PBE predicts that Zn3S2Se (C222) (-1.2% uniaxial strain along [010]) has a lattice constant a of 3.847 Å, a lattice constant b of 6.681 Å, a lattice constant c of 8.899 Å, a density of 4.926 g/cm³, a mean distance to the nearest neighbour of 2.416 Å and a shortest distance from S to its first shell of neighbours of 2.401 Å. PET-OMAD-S (machine-learned potential) gives wurtzite CdS (P63mc) a bulk modulus of 60 GPa. Experiment gives it a bulk modulus of 60.7 GPa. SevenNet-l3i5 (machine-learned potential) gives HgCdTe2 (R3m) a formation energy of -0.3 eV/atom. LDA gives CuAu-ordered Ga2AsSb (+4.5% uniaxial strain along [001]) an energy relative to the unstrained cell of 11.24 meV/atom and a uniaxial stress, positive in tension of 3.370 GPa. MS2 predicts that K2As4S7 (C2/c) (on the lattice of K2Sb4S7) has a theoretical band gap of 1.9 eV. MS2 gives NiPt2CoSi4 (Pm) a density of states within about 0.2 eV of the Fermi level of 0.289 states/eV per atom. BLYP predicts that HfZr3O8 (Immm) (remark: doubtful) has a mean electron effective mass of 0.87 m_e. SevenNet-0 (machine-learned potential) gives Sn2PbBaO6 (I-42m) (+1.5% biaxial strain in the (001) plane) a volume of 15 Å³/atom. PBE+D3(BJ) predicts that TaMoS4 (P-6m2) has a density of states within about 0.2 eV of the Fermi level of 0.391 states/eV per atom. AM05 gives HfMg2GeO6 (R3) a mean electron effective mass of 0.49 m_e. PET-OMat-S (machine-learned potential) predicts that barium indate (Ima2) (+2% uniaxial strain along [100]) has an energy relative to the unstrained cell of 1.695 meV/atom and a uniaxial stress, positive in tension of 1.548 GPa. HSE06 gives GeSi3O8 (C2) (-0.8% biaxial strain in the (001) plane) a theoretical band gap of 7.0 eV. PBE+D3(BJ) predicts that cubic gallium(III) phosphide has a shear modulus (Hill average) of 50.27 GPa, a Young's modulus (Hill average) of 126.2 GPa, an elastic constant C11 of 132.2 GPa, an elastic constant C12 of 62.96 GPa and an elastic constant C44 of 64.53 GPa. As measured, GaP (F-43m) has a shear modulus of 55.3 GPa (isotropic average of measured elastic constants), a Young's modulus of 140 GPa, a C11 of 141.2 GPa (cubic ZnS structure), a C12 of 62.5 GPa (cubic, single crystal) and a C44 of 70.33 GPa (single crystal, 300 K). SevenNet-l3i5 (machine-learned potential) predicts that IrNb (P4/mmm) has a volume of 16 Å³/atom. When IrNb (P4/mmm) is measured, the volume is 15.66 Å³/atom (diffraction). PBEsol gives SnZrSr2O6 (Fm-3m) (remark: without LO-TO splitting) a highest zone-center phonon frequency of 828 cm-1. PBEsol predicts that Cu3Ni (I4/mmm) has a formation energy of 0.0 eV/atom. r²SCAN+rVV10 gives Al3Cu2Ir (Cmmm) (+3.6% biaxial strain in the (001) plane) a density of states within about 0.2 eV of the Fermi level of 0.271 states/eV per atom. PBEsol predicts that Sn2CoAgNi4 (R3m) has a density of 9.886 g/cm³, a mean distance to the nearest neighbour of 2.510 Å, a lattice constant a of 4.223 Å, a lattice constant c of 20.85 Å and a mean distance from the Co site to its 8 nearest neighbours of 2.536 Å. vdW-DF-cx predicts that Ge2As2STe4 (R3m) (+2% biaxial strain in the (0001) plane) has a theoretical smallest direct gap of 0.397 eV. PET-OMat-S (machine-learned potential) predicts that MoW2O9 (Cmmm) (-3% biaxial strain in the (010) plane) has an energy relative to the unstrained cell of 41.56 meV/atom and a mean in-plane stress, positive in tension of -15.15 GPa. LDA predicts that Ni2ZrSb (P63/mmc) has a density of states within about 0.2 eV of the Fermi level of 0.740 states/eV per atom. LDA gives Pb2ZrHfO6 (P4mm) a hole mass (harmonic mean over directions) of 0.600 m_e. HSE06@PBE gives CuPt-ordered AlInP2 a theoretical smallest direct gap of 2.169 eV. In experiments on In0.5Al0.5P (zincblende random alloy, F-43m), the smallest direct gap is 2.6 eV (film, low-temperature optical absorption). Stillinger-Weber (force field) gives ZnCd4Te5 (Cm) a bulk modulus of 45 GPa.